Formula & Space group & System & observed & Functional & Remark & Result \\
\hline
4H-Ge & - & +3% (10-10) biaxial strain & unstrained Ge (Fd-3m): volume 22.63 Å³/atom (298 K, diffraction) & DFT-PBEsol & - & average volume per atom 24.0 Å³/atom \\
rock-salt ZnO & Fm-3m & +0.5% (001) biaxial strain & - & DFT-HSE06 & doubtful: it includes the strain energy of another functional's geometry & strain energy 0.399 meV atom⁻¹ \\